First-principles data

formula & space group & system & method & remark & result & lab value \\
\hline
SnPb$_2$S$_2$Se & I4mm & uniaxial strain ∥ [100]: +0.5% & DFT (PBEsol) & - & lattice constant c 17.74 angstrom; ρ$_{calc}$ 7.190 g/cm³; average nearest-neighbour interatomic distance 2.891 angstrom; min. Se–1NN distance 2.967 angstrom; longest Se–neighbour distance in the first coordination sphere 3.054 angstrom; mean transverse strain ε$_{trans}$ -0.161 % & - \\
MnSb2Se2Te2 & - & sheet & DFT (PBE) & - & electron effective mass m* 0.10 m0 & - \\
Al$_2$GaBN$_4$ & P-6m2 & - & PBEsol+D3(BJ) & - & computed energy gap 1.99 eV & - \\
GaInSc$_2$O$_6$ & R3 & -0.75% isotropic strain within the (10-10) plane & DFT (PBE) & - & lattice constant c 14.21 angstrom; ρ$_{calc}$ 5.275 g/cm³; average nearest-neighbour interatomic distance 2.031 angstrom; min. Ga–1NN distance 1.971 angstrom; longest Ga–neighbour distance in the first coordination sphere 2.128 angstrom; out-of-plane strain ε$_⊥$ for the (10-10) orientation 0.680 % & - \\
NbTi3Si4 & Pmmm & +1.5% biaxial strain in the (100) plane & DFT (PBE) & - & unit-cell edge length a 3.538 angstrom; b lattice parameter 4.471 angstrom; lattice constant c 7.696 angstrom; ρ$_{calc}$ 4.759 g/cm³; average nearest-neighbour interatomic distance 2.606 angstrom; min. Si–1NN distance 2.589 angstrom & - \\
InScN2 & P-4m2 & - & PBE0 & - & computed energy gap 3.06 eV & - \\
Ni$_3$Co$_3$Fe$_2$ & P4mm & uniaxial ε_[110] = -2.25%, ε$_⊥$ = 0 & MEAM (force field) & - & E$_{strain}$ 6.581 meV atom⁻¹; applied uniaxial stress (σ > 0 for tension) -8.651 GPa & - \\
cubic GaMn$_3$ & Fm-3m & - & SevenNet-l3i5 (machine-learned potential) & not the ground state & volume 12.0 Å³/atom & - \\
Al$_3$PAs$_2$ & Imm2 & - & PET-MAD-S 1.6+D3(BJ) (machine-learned potential) & - & volume 21.8 Å³/atom & - \\
YMgAl & P-62m & - & DFT (PBE) & - & density of states N(E) averaged over approximately E$_F$ ± 0.2 eV 0.556 states/eV per atom & - \\
ZnHgTe$_2$ & P6$_3$mc & - & Stillinger-Weber (force field) & - & volume 30.9 Å³/atom & - \\
FeNi$_3$ & R-3m & uniaxial strain ∥ [0001]: -2.4% & PET-OMat-S (machine-learned potential) & - & E$_{strain}$ 6.664 meV atom⁻¹; applied uniaxial stress (σ > 0 for tension) -8.165 GPa & - \\
SiGe$_2$Sb$_4$ & P2$_1$/m & - & PET-MAD-S 1.6 (machine-learned potential) & - & volume 33.4 Å³/atom & - \\
Ag2PbPI & P3m1 & - & DFT-LDA & - & electron effective mass m* 0.13 m0 & - \\
GeSi$_4$C$_5$ & P3m1 & - & PET-MAD-S 1.6 (machine-learned potential) & - & Hill shear modulus 170.2 GPa; modulus of elasticity (Hill average) 399.0 GPa; elastic stiffness coefficient c$_{11}$ 456.0 GPa; elastic stiffness coefficient c$_{12}$ 101.6 GPa; elastic stiffness coefficient c$_{13}$ 51.35 GPa; elastic stiffness coefficient c$_{33}$ 504.6 GPa & - \\
Pd3Co3Si2Ge & Pm & +4.5% shear strain between [001] and [010] & MACE-MPA-0 (machine-learned potential) & - & E$_{strain}$ 6.478 meV atom⁻¹; stress in shear 3.465 GPa & - \\
ScAlO$_3$ (scandium aluminate) & R-3c & - & DFT (PBEsol) & - & volume 9.4 Å³/atom & ScAlO3 (Pnma): volume 9.30 Å³/atom (283 K, diffraction) \\
Al$_2$YLaO$_6$ & P-3m1 & - & DFT (PBEsol) & - & unit-cell edge length a 3.570 angstrom; lattice constant c 11.32 angstrom; ρ$_{calc}$ 5.021 g/cm³; average nearest-neighbour interatomic distance 1.944 angstrom & - \\
Ga5As3Sb2 & R3m & at 2 GPa & DFT (PBE) & - & ΔV/V$_0$ -3.452 % & - \\
PtSn$_3$S$_7$Se & R3m & uniaxial strain ∥ [0001]: +0.5% & PET-OMAD-S (machine-learned potential) & - & volume 22.9 Å³/atom & - \\
Y2GaIn2As & Amm2 & at 0.5 GPa & LAK & - & density of states N(E) averaged over approximately E$_F$ ± 0.2 eV 0.291 states/eV per atom & - \\
TaWS4 & P-6m2 & - & DFT-LDA & - & density of states N(E) averaged over approximately E$_F$ ± 0.2 eV 0.381 states/eV per atom & - \\
rock-salt strontium sulfide & - & - & SevenNet-l3i5+D3(BJ) (machine-learned potential) & - & Hill shear modulus 28.45 GPa; modulus of elasticity (Hill average) 72.32 GPa; elastic stiffness coefficient c$_{11}$ 113.6 GPa; elastic stiffness coefficient c$_{12}$ 22.12 GPa; elastic stiffness coefficient c$_{44}$ 20.50 GPa; Poisson's ratio ν$_H$ in the Hill approximation 0.271 & - \\
Ga$_2$NP & Pm & +1% isotropic strain within the (100) plane & MACE-MPA-0+D3(BJ) (machine-learned potential) & - & E$_{strain}$ 1.401 meV atom⁻¹; half-trace of the in-plane stress tensor (compression negative) 1.460 GPa & - \\